- trigonal Zn4Se3Te (space group P3m1, No. 156): DFT-PBEsol average volume per atom 23.7 Å3/atom
- γ-AlH3, +2% axial strain in the [100] direction: DFT-PBEsol average volume per atom 9.6 Å3/atom; vs measured: unstrained AlH3 (Pnnm): volume = 9.52 Å³/atom (293 K, diffraction)
- bcc Co: DFT-PBEsol average volume per atom 10.6 Å3/atom; vs measured: Co (Fm-3m): volume = 11.17 Å³/atom (diffraction)
- Sc4BN5 (space group C2/m): DFT-PBE average volume per atom 10.6 Å3/atom
- tetragonal MnFeCo6 (space group P4/mmm, No. 123): MEAM (force field) average volume per atom 11.2 Å3/atom
- B19′ NiTi, -4.5% (010) biaxial strain: DFT-PBEsol average volume per atom 12.7 Å3/atom; vs measured: unstrained NiTi (P21/m): volume = 13.73 Å³/atom (diffraction)
- tetragonal CaAl2ZrO6 (space group P4/mmm, No. 123): DFT-PBEsol average volume per atom 9.7 Å3/atom
- tetragonal HfSiC2 (space group P-4m2, No. 115): DFT (LDA) average volume per atom 12.7 Å3/atom
- Sr3Cr2InO8 (space group Pmm2): PBE+U average volume per atom 13.3 Å3/atom
- cubic HfRu3 (space group Pm-3m, No. 221): DFT (r2SCAN) average volume per atom 15.1 Å3/atom
- monoclinic Zn2SnGeO6 (space group C2/m, No. 12), -1% axial strain in the [001] direction: DFT-PBEsol average volume per atom 11.4 Å3/atom
- K2TeBr3I3 (space group R3m): DFT-PBEsol average volume per atom 38.5 Å3/atom
- monoclinic Ge4Se3Te (space group Pm, No. 6), -2% (001) biaxial strain: rev-vdW-DF2 average volume per atom 23.9 Å3/atom
- vacancy-ordered double perovskite Rb2SnBr6, +1.5% (110) biaxial strain: DFT (r2SCAN) average volume per atom 35.2 Å3/atom
- CdV2O6 (space group Fm-3m), at 5 GPa: DFT-PBE average volume per atom 11.4 Å3/atom; vs measured: CdV2O6 (C2/m) at ambient pressure: volume = 12.01 Å³/atom (diffraction)
- HfSnO4 (space group P21212): PET-MAD-S 1.6 (machine-learned potential) average volume per atom 12.1 Å3/atom